Calculated properties

Formula, Symmetry, Case, Theory, Remark, Result, experiment
AuSn₅Se₄ (gold tin selenide), I4/mmm, -, r2SCAN+rVV10, -, D_calc 7.17 g cm⁻³; decomposition energy ΔE_d (compound minus competing phases) 57 meV per atom; cohesive energy (E_coh) 3.55 eV atom⁻¹; DOS(E_F) 0.21 per eV per atom, -
zinc tungsten oxide, P2/c, -, DFT-HSE06, -, ΔE_f -2.0 eV atom⁻¹, formation enthalpy -293 kcal/mol (298 K)
ORaSZn, Cmcm, -, Boltzmann equation in the hybrid HSE06, -, "relative coherence contribution to the lattice thermal conductivity at 300 K (BTE, HSE06) 5.11 %; ratio of maximum to minimum directional lattice thermal conductivity at 300 K from the Boltzmann transport equation with HSE06 1.71; smallest eigenvalue of the HSE06 κ_l tensor at 300 K 2.12 W/m-K; HSE06-BTE average phonon linewidth normalized by frequency at 300 K 3.47 %; HSE06-BTE ⟨κ_l⟩ at 300 K 2.86 W/m-K", -
As₄BeSi₂Zn, I4̄, -, r2SCANh, -, net magnetization 0.0 μ_B/atom, -
LaCoGe₃ (lanthanum cobalt germanide), I4mm, "(101) facet, without spin polarization", DFT-r2SCAN, -, surface formation energy 1.2 J m⁻², -
As₃Sc₄Se, Cmmm, -, "phonons alone in r2SCAN, at 300 K", -, "electronic mean free path ℓ at T = 300 K from r²SCAN, with any spin–orbit coupling correction included 14.3 nm; electron-phonon resistivity ρ_e-ph at T = 300 K 16.50 μΩ-cm", -
Y₅Bi₄Se (yttrium bismuth selenide), R3̄m, -, r2SCAN+rVV10, -, "ratio of the second-largest to the largest principal plasma energy 1; flat-surface solar absorptance 60 %; T_vis (daylight, 10 nm thick film) 34 %; −ε_1/ε_2 at 633 nm 0.00; reflectivity R(λ = 633 nm) 39 %; polarization-dependent reflectance difference (633 nm) 4 points", -
chalcopyrite copper gallium ditelluride, -, -, r2SCAN+rVV10, -, "aa component of the lattice thermal conductivity tensor at 300 K (BTE with r2SCAN force constants) 13.17 W/m-K; r2SCAN lattice thermal conductivity κ_L in the b direction at 300 K from the phonon Boltzmann equation 13.17 W/m-K; lattice thermal conductivity along [001] at 300 K obtained by solving the BTE with r2SCAN force constants 13.16 W/m-K; phonon mean free path at 50% cumulative lattice thermal conductivity at 300 K (BTE, r2SCAN) 192.6 nm; isotopically pure average lattice thermal conductivity at 300 K (r2SCAN, BTE) 13.44 W/m-K; Γ_4ph/Γ_total of heat-carrying phonons at 300 K (r2SCAN, BTE) 15.8 %", "thermal conductivity 8 W/(m K) (polycrystal, 295 K, laser flash with Dulong-Petit heat capacity), thermal conductivity 0.064 W/(cm K) (chalcopyrite)"
GaMoF₆ (gallium molybdenum fluoride), R3̄, -, r2SCAN+U, the magnetic order is undecided, largest atom-resolved magnetic moment 1.78 Bohr magnetons; magnetisation μ_0M 0.34 T; energy gain of the FM state over the most stable alternative spin configuration 0.0 meV per magnetic atom, -
ordered Ga₀.₇₅Al₀.₂₅P, P4̄3m, -, DFT-r2SCAN, -, D_calc 3.68 g cm⁻³; decomposition energy ΔE_d (compound minus competing phases) 3 meV per atom; cohesive energy (E_coh) 3.79 eV atom⁻¹, -
MnFeAl intermetallic, P6₃/mmc, -, DFT-r2SCAN, -, V/N 13 Å³ per atom, -
Bi3GaO6, Cmc21, -, DFT-HSE06, -, net magnetization 0.0 μ_B/atom, -
Ca₂Ga₄O₁₈Si₅, Cccm, -, DFT-r2SCAN, -, V/N 15 Å³ per atom, -
La5CuBi3, P63/mcm, -, DFT-r2SCAN, -, "ratio of the second-largest to the largest principal plasma energy 0.47; flat-surface solar absorptance 56 %; T_vis (daylight, 200 nm thick film) 0.00 %; −ε_1/ε_2 at 555 nm 0.00; reflectivity R(λ = 555 nm) 40 %; polarization-dependent reflectance difference (555 nm) 2 points", -
BaPbAl₄O₈ (barium lead aluminum oxide), Imm2, -, DFT-HSE06, -, calculated VBM–CBM gap 5.7 eV, -
AgGaSSe, Cc, -, r2SCAN+rVV10, -, D_calc 5.27 g cm⁻³; decomposition energy ΔE_d (compound minus competing phases) 3 meV per atom; cohesive energy (E_coh) 3.56 eV atom⁻¹, -
ScFeGe (scandium iron germanide), P6̄2m, -, DFT-r2SCAN, -, net magnetization 0.0 μ_B/atom, -
V₅Ge₃ (vanadium germanide), P6₃/mcm, (101̄0) facet, DFT-r2SCAN, -, work function Φ 4.8 eV, -
Na₆WP₄ (sodium tungsten phosphide), P6₃mc, -, r2SCAN's bands fitted to HSE06's (with spin-orbit coupling), -, E_CBM − E_VBM of the bands used (HSE06+SOC) 1.80 eV, -
ScZr₃O (scandium zirconium oxide), Pm3̄m, -, DFT-r2SCAN, -, D_calc 5.90 g cm⁻³; decomposition energy ΔE_d (compound minus competing phases) 147 meV per atom; cohesive energy (E_coh) 5.94 eV atom⁻¹; DOS(E_F) 1.02 per eV per atom, -
Ca2PtIrO6, C2/m, -, DFT-r2SCAN, -, ΔE_f -1.9 eV atom⁻¹, -
CaFe2O4-type strontium yttrate, -, -, DFT-r2SCAN, -, net magnetization 0.0 μ_B/atom, -
Ta₈Ru intermetallic, I4/mmm, -, r2SCAN+rVV10, -, D_calc 16.53 g cm⁻³; decomposition energy ΔE_d (compound minus competing phases) 7 meV per atom; cohesive energy (E_coh) 8.31 eV atom⁻¹; DOS(E_F) 0.92 per eV per atom, -
LiNb₂O₅ (lithium niobium oxide), Cmcm, -, r2SCANh, -, ΔE_f -2.8 eV atom⁻¹, -